crystal & symmetry & case & method & result & experiment \\
\hline
Ga$_2$InN$_3$ & R3, No. 146 & point defect P$_\text{N}$ (site 1 of 4), 1 in 12 & HSE06@PBE & theoretical widest gap near the Fermi level 1.797 eV; theoretical gap between filled and empty levels 1.797 eV & - \\
ScVBr$_6$ & P-31m, No. 162 & point defect Ti$_\text{Sc}$, 1 in 6 & DFT (LDA) & net spin moment of the cell 12.75 μB; largest spin moment on one atom 1.856 μB & - \\
CdI2-type MgI2 & P-3m1 & sheet, 2 layers & PBE+D3(BJ) & ionization energy 6.33 eV & - \\
B2 nickel monoaluminide(110) & Pm-3m, No. 221 & 10.2 Å film & DFT-PBEsol & work function 4.84 eV & work function 4.8 eV (single crystal, (110) face) \\